[r2SCAN meta-GGA] CaFeSi2O6 (C2/c), spins alternating (001) planes: average volume per atom = 11.3 A^3/atom; vs measured: CaFeSi2O6 (C2/c): volume 11.27 Å³/atom (diffraction)
[r2SCAN meta-GGA] Al4BAs4Sb (R3m): average volume per atom = 22.4 A^3/atom
[r2SCAN meta-GGA] iron niobium oxide (FeNb2O6) (P4_2/mnm): largest single-site spin moment (m_max) = 3.602 μB; vs measured: FeNb2O6 (Pbcn): ordered moment 3.87 μB (for Fe, 4.2 K)
[r2SCAN meta-GGA] Y6Sb5S (C2/m): calculated energy gap = 0.00 eV
[GGA-PBEsol] potassium cerium ruthenium oxide (KCeRu2O6) (P4/mmm) (remark: doubtful): largest single-site spin moment (m_max) = 0.369 μB
[SevenNet-0 (machine-learned potential)] tungsten iron boride (W2FeB2) (P4/mbm): heat of formation = -0.47 eV/atom
[GGA-PBEsol] Li2CdGeS4 (I-42m) (remark: without LO-TO splitting): top zone-centre optical mode = 394 cm⁻¹
[GGA-PBEsol] Rh-Ag compound Rh2Ag (P-3m1), with the lattice vectors of Rh2Pd: DOS within ~0.2 eV of E_F = 1.112 states/eV per atom, mean Fermi speed = 3.880 10⁵ m/s
[r2SCAN+D3(BJ)] CuV3O8 (C2/m), +1% biaxial strain in the (010) plane, other dimensions held (remark: doubtful: the result may have an error that comes from the set-up or the analysis): net magnetic moment μ = 0.15 μB per atom
[GGA-PBEsol] La6Co2Pd (P-31c): polycrystalline longitudinal sound velocity = 2.388 km/s, shear sound speed (polycrystalline) = 1.261 km/s, θ_D from elastic constants = 135.1 K
[PET-OMat-S (machine-learned potential)] cesium niobium sulfide (CsNbS2) (P-6m2): isotropic shear modulus μ (Hill approximation) = 40.78 GPa, polycrystalline Young's modulus (Hill) = 102.3 GPa, c11 = 130.6 GPa, c12 = 51.82 GPa, c13 = 29.86 GPa, c33 = 142.1 GPa
[r2SCAN meta-GGA] zinc cadmium selenide (ZnCdSe4) (P2_1/c), +6.75% shear, axes [001] and [010]: hole effective mass (harmonic mean over directions) = 0.413 m_0, strain energy per atom = 10.20 meV/atom, shear component of the stress tensor = 2.127 GPa
[r2SCAN+D3(BJ)] C8H20Cl4Se2Sn (P2_1/c), at 0.5 GPa: conduction-band effective mass = 1.77 m_0
[DFT-LDA] Al2SSeTe (Cm): average volume per atom = 25.1 A^3/atom
[r2SCAN meta-GGA] Fe-Co-Pd-Ni compound Fe4Co2PdNi (P4mm), at 6 GPa: DOS within ~0.2 eV of E_F = 0.609 states/eV per atom, spin polarization P close to the Fermi level = -59.90 %, largest single-site spin moment (m_max) = 3.070 μB
[revPBE0] Ga2AlB2As5 (Cm), Cm ordering, 50% unlike pairs: calculated energy gap = 1.97 eV
[r2SCAN meta-GGA] Si2CAs4 (Aea2): heat of formation = 0.46 eV/atom
[HSE03] lead vanadium sulfide (PbVS3) (Cmc2_1): calculated energy gap = 1.24 eV
[r2SCAN meta-GGA] palladium silicide (PdSi) (P6_3/mmc), at 3 GPa: bulk modulus = 175 GPa
[GGA-PBEsol] Mn2AlB2 MAB phase, (100) in-plane biaxial strain of +2.4%, no out-of-plane cell relaxation: average nearest-neighbor distance ⟨d_NN⟩ = 2.013 Å, minimum distance from Al to its nearest neighbors = 2.317 Å, longest Al–X distance (X = first-shell neighbor) = 2.317 Å
[PET-OMat-S (machine-learned potential)] CdZnTe2 (Fdd2): average volume per atom = 32.8 A^3/atom
[LDA+U] C18H19Cl2FeN6O3S2 (Cc): net magnetic moment μ = 0.10 μB per atom
[HSE06 hybrid DFT] lutetium bismuth oxide (LuBiO4) (P2_1/c), -0.5% uniaxial deformation along [001]: calculated E_g^dir = 2.434 eV
[r2SCAN meta-GGA] Co-Pt-Rh compound Co4PtRh3 (R3m): net magnetic moment μ = 1.27 μB per atom
[WC] Mg-Zr-Pt-Ga compound MgZrPt4Ga2 (Amm2): DOS within ~0.2 eV of E_F = 0.353 states/eV per atom
[r2SCAN meta-GGA] Ni-Cu-Al compound NiCuAl2 (Cmme): heat of formation = -0.39 eV/atom
[r2SCAN meta-GGA] strontium aluminum germanide (Sr3Al2Ge2) (Immm), -2.25% biaxial strain parallel to (100): longest Sr–X distance (X = first-shell neighbor) = 3.554 Å, lattice strain perpendicular to the (100) planes = 0.809 %
[r2SCAN meta-GGA] Pt-Al compound Pt8Al (I4/mmm), -1% uniaxial deformation along [001]: average transverse strain = 0.423 %
[HSE06 hybrid DFT] Nb-Ru-Mo compound NbRuMo4 (Cmmm): heat of formation = 0.03 eV/atom
[r2SCAN meta-GGA] ZrPo (P6_3/mmc), +0.5% uniaxial deformation along [1-100]: DOS within ~0.2 eV of E_F = 0.342 states/eV per atom, strain energy per atom = 0.164 meV/atom, uniaxial stress (+ tensile, − compressive) = 0.373 GPa
[HSE06 hybrid DFT] half-Heusler YNiSb, -1.6% biaxial strain parallel to (001): calculated energy gap = 0.42 eV
[r2SCAN meta-GGA] Pt3Ag2Cu2 (C2/m): bulk modulus = 179 GPa